DFT results

Task: estimate the learned potential, on a structure that it relaxed and DFT didn't result for a (0001)-oriented surface of Sr2RhZn (space group R3m, No. 160) (slab: large).
Answer: CO adsorption energy from a machine learning potential (structure relaxed with that potential, not DFT) -0.35 eV

Task: estimate the HSE06 result for FeSi-type RuSi (space group P213, No. 198).
Answer: calculated band gap Eg 0.7 eV
Measurements on it find a band gap of 0.26 eV (electrical transport).

Task: estimate the r²SCAN result for LaNiAsO (space group P4/nmm, No. 129).
Answer: magnetic moment 0.0 μB per atom

Task: estimate the r²SCAN result for Pd2CdAl (space group Fm-3m).
Answer: density 9.36 g cm⁻³, E_hull (compound itself excluded from the hull) 106 meV/atom, cohesive energy (E_coh) 3.83 eV per atom and density of states at the Fermi level 0.34 per eV per atom

Task: estimate the r²SCAN, from the Fermi surface result for Cr3Ni12Zn (space group P4/mmm, No. 123).
Answer: average Drude plasma frequency 2.88 eV

Task: estimate the r²SCAN result for Sc8C4N (space group C2/m, No. 12).
Answer: volume per atom 16 A^3/atom

Q: What does r²SCAN, with faces that a learned potential relaxed and DFT didn't give for ZrFe3Ge2 (space group Pmmn, No. 59)?
A: The formation energy of a 5 nm nanoparticle from MLIP-relaxed slabs (no DFT relaxation) is -0.066 eV per atom.

Task: estimate the HSE06+D3 result for Sc15In16ZrS48 (space group P1, No. 1).
Answer: E_f -1.4 eV per atom

Q: What does r²SCAN+rVV10 give for NaBiSeS (space group C2/m, No. 12)?
A: The density is 5.67 g cm⁻³, the E_hull (compound itself excluded from the hull) is 30 meV/atom and the cohesive energy (E_coh) is 3.21 eV per atom.

Q: What does r²SCAN+U give for a (1 1 -1)-oriented surface of Mg4Mn5Te3O18 (space group C2/c, No. 15)?
A: The surface energy σ is 1.1 J/m^2.

Q: What does r²SCAN give for Ni15PdAl4 (space group P4/mmm, No. 123)?
A: The E_f is -0.3 eV per atom.

Task: estimate the r²SCAN result for the point defect S_i in Mg2As2O7·2H2O (space group P21/c, No. 14).
Answer: ΔV_rel(S_i) 19.7 Å^3 and change in total cell magnetisation on addition of one sulfur atom 0.00 μ_B

Task: estimate the a learned potential, on slabs that it relaxed and DFT didn't result for Ba2IrO4 (space group I4/mmm, No. 139) (face: (0 0 1)).
Answer: average surface energy of the equilibrium crystal shape from slabs relaxed with a machine-learned potential rather than DFT 0.87 J/m^2, relative area of the predominant {hkl} family on the equilibrium crystal shape (ECS), from MLIP-optimized slabs without DFT reoptimization 45 %, equilibrium crystal shape (ECS) flatness (slabs relaxed by ML potential, not DFT) 1.54, equilibrium morphology elongation (slabs optimised with an ML potential, not with DFT) 1, sphericity Ψ of the Wulff construction from slabs optimized with a machine-learned interatomic potential and not with DFT 0.84 and {001} contribution to the surface area of the equilibrium crystal shape (ECS), from slabs optimized with an ML potential rather than DFT 45.4 %

Task: estimate the LDA result for a dilute Au solute in ScHf5N5 (space group C2/m).
Answer: solution energy of Au on the Hf site 3.51 eV, heat of solution of gold on the hafnium sublattice at the solubility limit 4.84 eV and relaxation volume of Au on the Hf site 3.7 Å^3

Q: What does r²SCAN give for a (1 0 0)-oriented surface of LaSbS3 (space group P21/c, No. 14)?
A: The IP is 5.2 eV.

Task: estimate the r²SCAN+rVV10 result for RuB31N32 (space group Imm2).
Answer: volume per atom 9 A^3/atom

Q: What does HSEsol give for Mg8Cd7ZnSe8S8 (space group Cm, No. 8)?
A: The calculated band gap Eg is 2.4 eV.

Task: estimate the r²SCAN+rVV10 result for a (0 1 0)-oriented surface of Mg2CdTeSe2 (space group Cmc21, No. 36).
Answer: surface energy σ 0.5 J/m^2

Q: What does r²SCAN+U+rVV10 give for a (0 1 0)-oriented surface of PbCuF6 (space group P-1, No. 2)?
A: The IP is 9.6 eV.

Task: estimate the r²SCAN+rVV10 result for a (2-1-13)-oriented surface of MoSe7F48 (space group R-3, No. 148).
Answer: surface energy σ 0.1 J/m^2

Q: What does r²SCAN give for BaRh2In5 (space group Immm, No. 71)?
A: The lowest antisite pair formation energy is 1.63 eV.

Q: What does PBEsol give for Cu as a dilute alloying solute in AuCd-type NbPt?
A: The Cu solution enthalpy is 0.40 eV, the heat of solution of copper at its solubility limit is 0.40 eV, the misfit volume of Cu is -2.2 Å^3 and the excess of the dissolution enthalpy at saturation over its element-referenced value is 0.00 eV.

Task: estimate the r²SCAN result for Sc6Cu2Ga (space group Immm).
Answer: shear elastic modulus 36 GPa and Young's modulus of elasticity 92 GPa

Q: What does r²SCAN give for Rb2CN2 (space group C2/m)?
A: The magnetic moment is 0.0 μB per atom.

Q: What does r²SCAN give for the neutral point defect V_O in MgSn2O5 (space group Cmcm, No. 63) (O-rich chemical potentials)?
A: The defect formation enthalpy ΔHf is 4.0 eV.

Task: estimate the r²SCAN result for a (0 0 1)-oriented surface of Nb4CoSi (space group P4/mcc, No. 124) (non-spin-polarized).
Answer: surface energy σ 2.7 J/m^2

Q: What does PBEsol give for ZrCu2P2 (space group P-3m1, No. 164)?
A: The surface energy weighted by Wulff facet area fractions is 0.839 J/m^2, the percentage area of the main crystallographic form in the equilibrium habit is 81 %, the Wulff shape flatness is 1.15, the elongation of the equilibrium crystal shape is 1, the sphericity of the Wulff shape is 0.84 and the energy of formation for a particle 5 nanometres in size is -0.620 eV per atom.

Task: estimate the PBEsol result for ordered Hf0.25Ti0.75 (space group P63/mmc, No. 194).
Answer: density 7.44 g cm⁻³, E_hull (compound itself excluded from the hull) 33 meV/atom and density of states at the Fermi level 1.06 per eV per atom

Task: estimate the r²SCAN result for Li9CaMg3 (space group C2/m, No. 12).
Answer: magnetic moment 0.0 μB per atom

Q: What does HSE06 give for Sr2CrZrO6 (space group I4/m, No. 87)?
A: The magnetic moment is 0.0 μB per atom.

Q: What does r²SCAN give for a (0 1 0)-oriented surface of La2Zn2O5 (space group Cc, No. 9)?
A: The surface energy σ is 0.9 J/m^2.

Task: estimate the r²SCAN result for NdMgNi4H4 (space group Pmn21).
Answer: volume per atom 10 A^3/atom